Calculated properties

NiRhAl2 (P3m1) | DFT-r2SCAN | c-axis resistivity due to electron-phonon scattering at 300 K 29.34 micro-ohm cm | electronic mean free path at T = 300 K 6.954 nm
tetragonal CdMg$_{2}$Cu$_{2}$ (I4/mmm) | DFT-r2SCAN | volumetric mass density 5.247 g/cm³ | mean nearest-neighbor separation 2.577 Å | a-axis lattice constant 3.993 Å | c-axis lattice parameter 11.44 Å | avg. NN distance at the Cd site (16 neighbors) 3.267 Å
trigonal Be$_{2}$HgZnS$_{4}$ (P3m1) | DFT-PBEsol | Θ$_{D}$ (elastic) 342.6 K
B2 LuZn (Pm-3m) | DFT-PBEsol | intrinsic resistivity at 300 K 27.5 micro-ohm cm
MgInAlSe3S (P1) | DFT-PBEsol | volume per atom 25.9 Å³ per atom
Cs3Li2P2Rb (Pm), +1.5% uniaxial deformation along [100] | HSEsol | calculated electronic band gap 1.51 eV
tetragonal NaBaSF (P4/nmm), +2.4% [001] uniaxial strain | DFT-PBEsol (remark: without LO-TO splitting) | top zone-centre optical mode 317 cm^-1
monoclinic GaAl$_{2}$InAs$_{2}$PSb (Pm) | BEEF-vdW | volume per atom 26.2 Å³ per atom
orthorhombic TaNbNi (Fmmm) | SevenNet-l3i5 (machine-learned potential) | volume per atom 15.8 Å³ per atom
tetragonal Cu$_{2}$SnSiAs$_{4}$ (I$\bar{4}$2m) | HISS | density of states within about 0.4 eV of the Fermi energy 0.257 states/eV per atom
Hg2Mg3ZnS4Se2 (Pm) | MACE-MPA-0+D3(BJ) (machine-learned potential) | volume per atom 24.1 Å³ per atom
TlPbI3 (I4/mcm) | DFT-PBEsol | orientationally averaged effective hole mass (harmonic average) 0.200 mₑ
MoPdGeSi (Pmn21) | PET-OMat-S (machine-learned potential) (remark: doubtful: it relaxed to a cell whose proportions differ from the given one's by over 8%) | ΔE$_{f}$ -0.22 eV atom⁻¹
rhombohedral KClF$_{6}$ (R$\bar{3}$) | DFT-PBEsol | average high-frequency dielectric constant 2.446 | long-wavelength index of refraction (isotropic average) 1.564 | extraordinary minus ordinary refractive index 0.040
hexagonal CaRhP (P$\bar{6}$m2) | WC | ΔE$_{f}$ -0.99 eV atom⁻¹
monoclinic Ag$_{3}$BiTe$_{4}$ (C2/m) | DFT-r2SCAN | ΔE$_{f}$ -0.09 eV atom⁻¹
tetragonal La$_{2}$Cr$_{4}$Si$_{3}$GeC$_{2}$ (I4mm) | rev-vdW-DF2 | density of states within about 0.4 eV of the Fermi energy 0.745 states/eV per atom | spin polarization around the Fermi energy 5.82 % | largest atomic spin magnetic moment 1.060 μB
tetragonal TaWGe (P4/nmm) | PET-OMAD-S (machine-learned potential) | lowest zone-center optical phonon frequency (negative if imaginary) 65.01 cm^-1
trigonal Sr$_{2}$CdI$_{6}$ (P$\bar{3}$1m), at 4.5 GPa | HSE06+D3 | a-axis lattice constant 7.514 Å | c-axis lattice parameter 6.546 Å | volumetric mass density 5.442 g/cm³ | mean nearest-neighbor separation 3.013 Å | min. Cd–1NN distance 2.974 Å | longest Cd bond length in the first coordination shell 2.974 Å
orthorhombic Rb$_{2}$Mg$_{3}$GeP$_{4}$ (C222) | DFT-r2SCAN | average electron effective mass 0.46 mₑ
CaSb2SnO6 (R3), +0.75% shear strain between [1-100] and [0001] | DFT-PBEsol (remark: without LO-TO splitting) | top zone-centre optical mode 660 cm^-1
cubic KAg$_{3}$HfSe$_{4}$ (P$\bar{4}$3m) | DFT-HSE06 | calculated minimum direct energy gap 2.838 eV | orientationally averaged effective hole mass (harmonic average) 0.692 mₑ
orthorhombic BaSrAg$_{4}$Ge$_{2}$Si$_{2}$ (Amm2), ε$_{biax}$ = +4.5% in the (001) plane, all other strains zero | DFT-r2SCAN | lowest zone-center optical phonon frequency (negative if imaginary) 35.18 cm^-1
tetragonal Ca$_{4}$ZnAg (I422) | DFT-r2SCAN | volume per atom 31.1 Å³ per atom
tetragonal La$_{2}$ScInN$_{4}$ (P4/mmm) | DFT-r2SCAN | ΔE$_{f}$ -1.08 eV atom⁻¹
V4GaGeC2 (P-6m2) | rSCAN | density of states within about 0.2 eV of the Fermi energy 0.501 states/eV per atom
zinc telluride | DFT-PBEsol | volume per atom 27.9 Å³ per atom; vs expt.: volume = 28.22 Å³/atom (diffraction)
CsRbLi2SnSe4 (P2) | DFT-HSE06 | ΔE$_{f}$ -1.14 eV atom⁻¹
tetragonal CaZnO$_{2}$ (I4$_{1}$/amd) | SevenNet-0 (machine-learned potential) | ΔE$_{f}$ -2.15 eV atom⁻¹
rhombohedral Mg$_{2}$CdZnS$_{4}$ (R3m) | DFT-r2SCAN | average electron effective mass 0.30 mₑ
tetragonal Ca$_{3}$ZnN$_{2}$O (P4/mmm) | vdW-DF3-opt1 | volume per atom 15.0 Å³ per atom
orthorhombic MgCd$_{2}$S$_{2}$Se (Imm2) | PET-MAD-S 1.6+D3(BJ) (machine-learned potential) | volume per atom 25.1 Å³ per atom